double perovskite barium ferromolybdate in #225 was studied in DFT (PBE), where its formation energy equals -2.32 eV/atom.
Within AM05, Ga2AlSb3 in #9 (remark: doubtful: it includes the strain energy of another functional's geometry) is found to have a formation energy of -0.13 eV/atom.
L12 Fe3Ga (ferromagnetic) was studied in vdW-DF2 (remark: doubtful: it includes the strain energy of another functional's geometry), where its formation energy equals 0.08 eV/atom.
Within DFT (PBEsol), Fe2PtPd in #65 is found to have a formation energy of -0.13 eV/atom.
GeTa4C4Sn in #156 was studied in DFT (LDA) (remark: doubtful: it includes the strain energy of another functional's geometry), where its formation energy equals 0.20 eV/atom.
Within SevenNet-l3i5 (machine-learned potential), In2Ga3As5 in C2 is found to have a formation energy of -0.30 eV/atom.
Cr2HfAlN4 in #10 was studied in WC (remark: doubtful: it includes the strain energy of another functional's geometry), where its formation energy equals -1.02 eV/atom.
CsKH6GeO6 in #146 was studied in DFT (PBEsol), where its formation energy equals -1.39 eV/atom.
CaAgScN2 in R3m was studied in TPSS (remark: doubtful: it includes the strain energy of another functional's geometry), where its formation energy equals -0.50 eV/atom.
TiCoZn2 in #225 was studied in DFT (PBEsol), where its formation energy equals -0.14 eV/atom.
Within PET-OMat-S (machine-learned potential), AgCu4PdSn2 in #160 is found to have a formation energy of -0.03 eV/atom.
Within vdW-DF-cx, AuGaBi2 in #123 is found to have a formation energy of 0.11 eV/atom.
Within PW91, Sr2TiSnO6 in P4/mmm is found to have a formation energy of -2.77 eV/atom.
Within PBE+U, Gd5Mn2C6 in #166 is found to have a formation energy of 0.41 eV/atom.
Mo2Ag2Cu in #107 was studied in DFT (PBEsol) (remark: doubtful: it includes the strain energy of another functional's geometry), where its formation energy equals 0.42 eV/atom.
Cd2ZnSe2Te in Immm was studied in PET-OMat-S (machine-learned potential), where its formation energy equals -0.36 eV/atom.
MgGe2Br6 in #164 was studied in vdW-DF, where its formation energy equals -1.36 eV/atom.
Sc2Sb2S3Te3 in #12 was studied in DFT (LDA) (remark: doubtful: it includes the strain energy of another functional's geometry), where its formation energy equals -0.86 eV/atom.
Within vdW-DF-cx, A15 Nb3Ir (remark: doubtful: it includes the strain energy of another functional's geometry) is found to have a formation energy of -0.42 eV/atom.
Ga2CS in P3m1 was studied in PET-OMAD-S (machine-learned potential), where its formation energy equals -0.06 eV/atom.
In the lab, CdAl2O4 (Fd-3m) shows a formation enthalpy of -1917 kJ/mol, or -2.838 eV/atom (298 K, Kubaschewski's thermochemical tables). spinel cadmium aluminum oxide was studied in DFT (PBEsol), where its formation energy equals -2.51 eV/atom.
Within PBE+U, Gd5Ga2As in #38 is found to have a formation energy of -0.66 eV/atom.
MgHgSe10 in C2/m was studied in DFT (PBEsol), where its formation energy equals -0.08 eV/atom.
Within DFT (PBE), Hg8SSe4Te3 in #156 is found to have a formation energy of -0.15 eV/atom.
PbB2SnO6 in R-3 was studied in DFT (r2SCAN) (remark: doubtful: it includes the strain energy of another functional's geometry), where its formation energy equals -2.21 eV/atom.
CaPbTi2O6 in #38 was studied in DFT (PBE), where its formation energy equals -2.72 eV/atom.
GdYPt2Sb2 in #160 was studied in DFT (PBEsol), where its formation energy equals -1.22 eV/atom.
VZrTiN3 in P3m1 was studied in DFT (PBE) (remark: doubtful: it includes the strain energy of another functional's geometry), where its formation energy equals -1.63 eV/atom.
In the lab, InP (F-43m) shows a formation enthalpy of -88.7 kJ/mol (298 K). zincblende indium(III) phosphide was studied in DFT (PBE), where its formation energy equals -0.26 eV/atom.
Within SevenNet-0 (machine-learned potential), La2ScBiO6 in #146 is found to have a formation energy of -2.92 eV/atom.
AuCuSn2 in #156 was studied in DFT (PBEsol), where its formation energy equals -0.15 eV/atom.
CsPbI2Br in #47 (initial structure: P21/m) was studied in DFT (PBEsol), where its formation energy equals -1.23 eV/atom.